Task: estimate the r²SCAN result for lanthanum silver oxysulfide [P4/nmm, #129].
Answer: 2p-projected electron count per O site in the occupied bands 4.7, occupied O 2p band centre relative to the VBM -2.69 eV, 3p-projected electron count per S site in the occupied bands 4.9 and occupied S 3p band centre relative to the VBM -2.39 eV

Task: estimate the r²SCAN result for LuAsSe [Pnma, #62].
Answer: second-order elastic constant C44 90.3 GPa, second-order elastic constant C55 42.5 GPa and second-order elastic constant C66 42.3 GPa

Task: estimate the r²SCAN result for NaScSiS4 [P21/m].
Answer: average volume per atom 21.5 A^3/atom

Task: estimate the r²SCAN result for YbS2 [P-1, #2].
Answer: net magnetic moment μ 0.16 μB/atom

Task: estimate the r²SCAN result for La3AtO7 [Cmcm, #63].
Answer: DOS effective mass md* of the conduction band 4.3 mₑ, effective density of states in the conduction band at 300 K 2.2e+20 cm⁻³, energy separation between the two lowest conduction bands 0.39 eV, effective hole mass 1.7 mₑ, density-of-states mass md* for holes 1.6 mₑ and effective density of states at the valence band edge at 300 K 5.3e+19 cm⁻³

Q: What does r²SCAN give for Mg5ZrIr6 [Cmmm]?
A: The 4d-projected electron count per Zr site in the occupied bands is 3.1, the centroid of the occupied Zr 4d PDOS (EF = 0) is -3.09 eV, the 5d-projected electron count per Ir site in the occupied bands is 8.4 and the centroid of the occupied Ir 5d PDOS (EF = 0) is -2.23 eV.

Q: What does r²SCAN give for La6AgAl [I4/mmm, #139]?
A: The real permittivity ε′ at 633 nm is -14 and the imaginary part of the relative permittivity at 633 nm is 26.

Q: What does r2SCAN+rVV10 give for Al(HPO4)(H2PO4)·H2O [P2_1/c, #14]?
A: The density-of-states mass md* for holes is 13 mₑ, the effective density of states at the valence band edge at 300 K is 1.2e+21 cm⁻³ and the VB1–VB2 splitting is 0.00 eV.

Task: estimate the r2SCAN+U result for Ti2V(PO4)3 [R-3c].
Answer: 2p-projected electron count per O site in the occupied bands 5.0 and occupied O 2p band centre relative to the VBM -5.73 eV

Task: estimate the r2SCAN+rVV10 result for In3PS3 [Pmn2_1, #31].
Answer: mean Bader atomic volume of indium 19.8 Å3, mean Bader atomic volume of phosphorus 28.7 Å3 and mean Bader atomic volume of sulfur 31.9 Å3

Q: What does r2SCAN+rVV10 shifted to the HSE06 gap give for Cs3YSb2 [Ibam, #72]?
A: The zero-frequency electronic refractive index is 2.44, the high-frequency relative permittivity is 5.96, the index of refraction at 589 nm is 3.13, the optical anisotropy Δn in the long-wavelength limit is 0.091, the refractive-index anisotropy at 589 nm is 0.143 and the energy at which direct absorption first reaches 1 per micrometre is 1.78 eV.

Task: estimate the r2SCAN+rVV10 result for selenium disulfide [C2, #5].
Answer: pressure coefficient of the band gap dE_g/dP -188 meV/GPa, calculated band gap volume deformation potential 2.21 eV, calculated volume deformation potential of the minimum direct band gap 2.21 eV and K 11.8 GPa

Q: What does r2SCAN shifted to the HSE06 gap give for AlPO4-31 [R-3]?
A: The zero-frequency electronic refractive index is 1.40, the high-frequency relative permittivity is 1.95, the index of refraction at 589 nm is 1.40, the optical anisotropy Δn in the long-wavelength limit is 0.001, the refractive-index anisotropy at 589 nm is 0.001 and the Abbe coefficient is 87.
Experiment gives AlPO4 (P3221) an electronic permittivity of 2.35 (along c, optical value quoted from Weber's handbook). Experiment gives AlPO4 (berlinite, hexagonal, P3121) a refractive index of 1.529 (at 589 nm).

Q: What does r2SCAN+U give for NiGa2CrO6 [C2/c, #15]?
A: The second-order elastic constant C44 is 93.6 GPa, the second-order elastic constant C55 is 70.4 GPa, the second-order elastic constant C66 is 53.7 GPa, the second-order elastic constant C15 is 9.2 GPa, the second-order elastic constant C25 is 21.1 GPa and the second-order elastic constant C35 is -16.7 GPa.

Q: What does r2SCAN+rVV10 shifted to the HSE06 gap give for FrRb3H4 [I4/mmm, #139]?
A: The zero-frequency electronic refractive index is 1.67, the high-frequency relative permittivity is 2.78, the index of refraction at 589 nm is 1.73, the optical anisotropy Δn in the long-wavelength limit is 0.006, the refractive-index anisotropy at 589 nm is 0.007 and the Abbe coefficient is 15.

Q: What does r²SCAN give for Pt6Cu5Si [Cmmm, #65]?
A: The nearest-neighbour Pt–Si distance is 2.52 Å and the nearest-neighbour Pt–Cu distance is 2.55 Å.

Q: What does r²SCAN give for HfCrRuAl [F-43m]?
A: The distance to the convex hull is 0.0 meV atom⁻¹, the E_coh is 5.51 eV atom⁻¹, the density ρ is 9.62 g cm⁻³ and the heat of formation with spin-orbit effects included is -0.574 eV atom⁻¹.

Q: What does r2SCAN + spin-orbit coupling give for CaGa2As2O7 [R32, #155]?
A: The r²SCAN energy gap with spin-orbit interaction is 4.39 eV.

Task: estimate the r2SCAN+rVV10 result for galenobismutite (PbBi2S4).
Answer: 3p-projected electron count per S site in the occupied bands 4.7 and occupied S 3p band centre relative to the VBM -2.23 eV

Task: estimate the r²SCAN result for CoGe13Si17P [P1, #1].
Answer: mean Bader atomic volume of cobalt 16.5 Å3, mean Bader atomic volume of germanium 22.5 Å3, mean Bader atomic volume of silicon 19.7 Å3 and mean Bader atomic volume of phosphorus 24.0 Å3

Task: estimate the r²SCAN result for Eu2Ir2GeC [Immm].
Answer: density of states at the Fermi energy 0.59 per eV per atom

Q: What does r2SCAN + spin-orbit coupling give for KAcCu2H6 [C2/c, #15]?
A: The energy separation of the spin-split valence bands is 0.00 meV, the spin-splitting parameter α of the valence band is 0.00 eV Å, the spin-splitting energy ΔE (CB) is 0.00 meV and the spin-splitting parameter α of the conduction band is 0.00 eV Å.

Task: estimate the r²SCAN result for Ti4Fe7Ge6 [Im-3m, #229] (remark: metallic, and in good metals electrons carry most of the heat).
Answer: bulk-to-shear modulus ratio 2.08, longitudinal sound velocity vL 5.34 km s⁻¹, transverse sound velocity 2.89 km s⁻¹, average sound velocity 3.23 km s⁻¹, Debye temperature TD 401 K and minimum phonon thermal conductivity 1.1 W/m-K

Task: estimate the r2SCAN+rVV10 result for CsNa2BiCl6 [R3].
Answer: nearest-neighbour Bi–Cl distance 2.69 Å, nearest-neighbour Na–Cl distance 2.73 Å and nearest-neighbour Cs–Cl distance 3.34 Å

Q: What does r²SCAN give for ordered Hf0.5Zr0.5Zn [P4/mmm, #123]?
A: The real permittivity ε′ at 633 nm is 7.6 and the imaginary part of the relative permittivity at 633 nm is 27.

Task: estimate the r²SCAN result for Hf4Al11Si [Pmmm, #47] (remark: metallic, and in good metals electrons carry most of the heat).
Answer: bulk-to-shear modulus ratio 1.35, longitudinal sound velocity vL 5.95 km s⁻¹, transverse sound velocity 3.63 km s⁻¹, average sound velocity 4.01 km s⁻¹, Debye temperature TD 467 K and minimum phonon thermal conductivity 1.1 W/m-K

Q: What does r2SCAN+U give for BiIn2CrO6 [R3, #146]?
A: The shear elastic modulus is 60.6 GPa, the Young modulus is 162 GPa, the Poisson's ratio is 0.34, the density ρ is 7.59 g cm⁻³, the K is 163 GPa and the AU is 0.22.

Task: estimate the r²SCAN result for Ni2CuAuZn4 [R-3m, #166].
Answer: average Bader charge of Ni -0.18 e, average Bader charge of Cu -0.15 e, average Bader charge of Au -0.80 e and average Bader charge of Zn 0.33 e

Task: estimate the r²SCAN result for MoPdPt [Pnma, #62].
Answer: ε2^inter(3 eV) 32 and ε2^inter(5 eV) 7.5

Q: What does r²SCAN give for NiCu [R-3m, #166]?
A: The width of the energy range where the principal components of Re ε differ in sign is 0.00 eV and the ⟨ε2^inter⟩ (800–2500 nm) is 49.

Task: estimate the r²SCAN result for MnFeRhGe [Pmn2_1, #31].
Answer: nearest-neighbour Fe–Ge distance 2.55 Å, nearest-neighbour Mn–Rh distance 2.56 Å and nearest-neighbour Rh–Ge distance 2.56 Å

Q: What does r²SCAN give for SrSiP2 [I-42d]?
A: The average Bader charge of Sr is 1.47 e, the average Bader charge of Si is 2.05 e and the average Bader charge of P is -1.76 e.